Calculated properties

| crystal | symmetry | case | theory | remark | result | lab value |
|---|---|---|---|---|---|---|
| CaCuSeF | P4/nmm | - | r2SCAN | - | net moment 0.00 μB/atom | - |
| ordered CoGa<sub>0.5</sub>Al<sub>2.5</sub> | P-6m2 | - | PBE | - | net moment 0.00 μB/atom | - |
| NaZnSb | P-6m2 | - | HSE06 | - | calculated least direct gap 1.24 eV; density 4.16 g/cm³; energy above competing phases 53 meV/atom | - |
| ordered BeI<sub>1.5</sub>Cl<sub>0.5</sub> | C2 | - | r2SCAN+rVV10 | - | net moment 0.00 μB/atom | - |
| Li2AuBr3 | C222 | - | HSE06 | - | calculated band gap 3.16 eV | - |
| ordered Cd<sub>0.8</sub>Zn<sub>0.2</sub> | P-3m1 | - | r2SCAN | - | density 8.39 g/cm³; energy above competing phases 61 meV/atom; cohesive energy 1.09 eV/atom; states at Fermi level 0.32 per eV per atom | - |
| NiFe<sub>2</sub>O<sub>4</sub> | Cmc2<sub>1</sub> | - | r2SCAN+U | - | largest atomic moment 3.97 μB; magnetisation 0.32 T; lead of parallel spins over the best other order -156.1 meV per magnetic atom | NiFe2O4 (inverse spinel, Fd-3m): ordered moment 4.86 μB (for Fe, tetrahedral A site, neutron diffraction); NiFe2O4 (trevorite, Fd-3m): saturation magnetisation 0.339 T |
| V<sub>2</sub>ReO<sub>6</sub> | P-31m | - | r2SCAN | - | largest atomic moment 1.25 μB; magnetisation 0.65 T; size of the spin polarisation at Fermi level 99 %; lead of parallel spins over the best other order 10 meV per magnetic atom | - |
| CaB<sub>4</sub>O<sub>7</sub> | Pmn2<sub>1</sub> | - | evGW0 | - | calculated band gap 11.12 eV | - |
| K<sub>5</sub>Ag<sub>3</sub>F<sub>12</sub> | R-3 | - | r2SCAN | - | net moment 0.00 μB/atom | - |
| Ni<sub>7</sub>O<sub>8</sub> | Fm-3m | - | r2SCAN | - | density 6.36 g/cm³; energy above competing phases -10 meV/atom; cohesive energy 4.84 eV/atom | - |
| TlCu<sub>2</sub>O<sub>2</sub> | Imma | - | r2SCAN | - | volume 15.0 Å³/atom | volume 14.99 Å³/atom (diffraction) |
| ReCoOs | Ama2 | without spin polarization | r2SCAN | - | volume 12.9 Å³/atom | - |
| CsRbZrF6 | R3 | - | DD-r2SCANH with spin-orbit coupling | - | calculated band gap 13.10 eV | - |
| TaVNi | Cmcm | - | r2SCAN | - | energy of formation -0.20 eV/atom | - |
| CsAu<sub>3</sub>Se<sub>2</sub> | P-3m1 | - | r2SCAN+rVV10 | - | bulk modulus 19 GPa | - |
| BeAlB | F-43m | - | r2SCAN | - | volume 10.1 Å³/atom | - |
| Cs6Gd2I5Cl7 | P1 | - | PBE | - | volume 52.1 Å³/atom | - |
| BiBr<sub>3</sub> | P6<sub>3</sub>/mmc | - | r2SCAN+D4 | - | net moment 0.00 μB/atom | - |
| ScCrF<sub>5</sub> | C2/m | - | r2SCAN+U+rVV10 | the magnetic order is undecided | largest atomic moment 3.04 μB; magnetisation 0.45 T; lead of parallel spins over the best other order 0.0 meV per magnetic atom | - |
| D0a NbNi<sub>3</sub> | - | - | PBE | - | net moment 0.00 μB/atom | - |
| V<sub>5</sub>W<sub>5</sub>Ge<sub>2</sub>C<sub>8</sub> | R3m | - | r2SCAN | - | density 10.92 g/cm³; energy above competing phases 34 meV/atom; cohesive energy 6.93 eV/atom; states at Fermi level 0.42 per eV per atom | - |
| RbNaCdTe<sub>2</sub> | Cccm | - | HSEsol | - | calculated band gap 2.22 eV | - |
| Ti2MnFeCo4 | P4/mmm | - | r2SCAN | - | density 7.37 g/cm³; energy above competing phases 3 meV/atom; cohesive energy 4.87 eV/atom; states at Fermi level 0.36 per eV per atom | - |
| GdPd<sub>3</sub>Te<sub>4</sub> | Pm-3n | - | r2SCAN | - | density 7.78 g/cm³; energy above competing phases 121 meV/atom; cohesive energy 3.84 eV/atom; states at Fermi level 0.35 per eV per atom | - |
| BaAg2ZrSe4 | I222 | - | r2SCAN | - | density 5.53 g/cm³; energy above competing phases 62 meV/atom; cohesive energy 4.15 eV/atom | - |
| ZrCl3 | P63/mcm | - | r2SCAN+rVV10 | - | volume 26.2 Å³/atom | ZrCl3 (C2/m): volume 40.84 Å³/atom (diffraction) |
| RbFeO2 | P41212 | transition: Néel | r2SCAN+U fit to orders, Monte Carlo | - | Néel temperature by the fit to orders 820 K | - |
| PtAl2 | Pnma | - | r2SCAN | - | net moment 0.00 μB/atom | - |
| KLiSc2Se4 | R-3m | - | r2SCAN+rVV10 | - | net moment 0.00 μB/atom | - |
| Na<sub>2</sub>FeGaO<sub>4</sub> | R-3m | - | r2SCAN+U | the magnetic order is undecided | net moment 0.62 μB/atom | - |
| CaPt(CN)<sub>2</sub> | C2/m | gap: HSE06, wavelength: 589, thickness: 500 | r2SCAN with independent particles and HSE06's gap, where absorption reaches 1 per μm | - | photon energy at which absorption reaches 1 per μm 1.27 eV | - |